Simulation summary

| Formula | Space group | System | Theory | Remark | Result | experiment |
|---|---|---|---|---|---|---|
| PdTeSe | P3m1 | I substituting for Se, 1 in 9 | r²SCAN | - | N(E) within ~0.4 eV of E_F 0.421 states/eV per atom | - |
| AlN | F-43m | (110) surface, 4.6 Å film | PBEsol | - | calculated E_g 1.6 eV | bulk AlN (zincblende, F-43m): band gap = 5.4 eV (indirect) |
| orthorhombic TiSe (titanium(II) selenide) | No. 62 | (1 0 0) facet, 12.8 Å film | PBEsol | - | work function φ 4.8 eV | - |
| rhombohedral In4PAsSb2 | No. 160 | neutral In_Sb (site 1 of 2), 32-atom cell, from the pure elements | PBEsol | - | formation energy E_f 1.0 eV | - |
| hexagonal Ta2VN3 | No. 189 | - | r²SCAN | - | calculated E_g 0.0 eV | - |
| hcp nickel(11-20) slab | No. 194 | 3.7 Å film | EAM (force field) | - | surface energy 2.1 J m⁻² | Ni (Fm-3m): mean surface energy = 2.28 J/m² (solid-vapor surface) |
| trigonal In2AlGaTe4 | No. 156 | - | rev-vdW-DF2 | - | reciprocal of the direction-averaged inverse hole effective mass 0.160 m_e; G_VRH 13.64 GPa; E_Hill 34.11 GPa; highest phonon frequency at q = 0 for the cell used in the calculation 365.0 1/cm; InGaTe2–InAlTe2 mixing energy (P-6m2 endmembers as reference) -3.598 meV per atom; Poisson's ratio (Voigt–Reuss–Hill average) 0.251 | - |
| monoclinic As2Sb2SeTe5 | No. 6 | ultrathin sheet, 2 layers | PET-OMat-S+D3(BJ) (machine-learned potential) | - | cleaving energy 0.4 J m⁻² | - |
| BaTiO3 | Pm-3m | - | HSE06 | - | calculated E_g 3.3 eV | band gap = 3.41 eV (thermal gap from high-temperature equilibrium conductivity (above 600 C), conductivity minimum vs PO2) |
| Sb2STe2 | - | neutral V_S in a sheet, 35-atom cell | PBE | doubtful | electron affinity (EA) 4.8 eV | - |
| rhombohedral In2AlGaO6 | No. 146 | - | PBE | - | calculated density 6.226 g/cm³; nearest-neighbor distance averaged over all atoms 1.996 angstrom; cell parameter a 5.290 angstrom; unit cell dimension c 13.94 angstrom; average distance from Ga to its 6 nearest neighbors 2.063 angstrom; average distance from Al to its 6 nearest neighbors 1.966 angstrom | - |
| MgO | Fm-3m | (110) surface, 14.9 Å film | PBE | - | calculated direct gap E_g,dir 2.217 eV | bulk MgO (Fm-3m): band gap = 7.7 eV (direct, optical) |
| orthorhombic TaW3S8 | No. 25 | Bi_W (site 3 of 3), 1 in 6 | r2SCAN+D3(BJ) | - | N(E) within ~0.4 eV of E_F 0.341 states/eV per atom | - |
| hexagonal WMoS2Se2 | No. 187 | - | HSE06 | - | calculated max. energy gap near E_F 1.381 eV; calculated energy of the lowest unoccupied state relative to the highest occupied state 1.381 eV | WMoS2Se2 (alloy, P63/mmc): optical gap = 1.74 eV (nanostructure, UV-Vis absorbance) |
| MgZnO2 | P3m1 | (11-20) surface, 4.9 Å film | PBEsol | - | nearest-neighbor distance averaged over all atoms 1.908 angstrom; film thickness (nucleus to nucleus) 3.296 angstrom; shortest interatomic contact 1.867 angstrom | - |
| tetragonal yttrium orthophosphate | - | Ge_P, 1 in 6 | SCAN | - | total spin moment m_s of the cell 0.995 Bohr magnetons; largest local spin magnetic moment μ_spin 0.101 Bohr magnetons | - |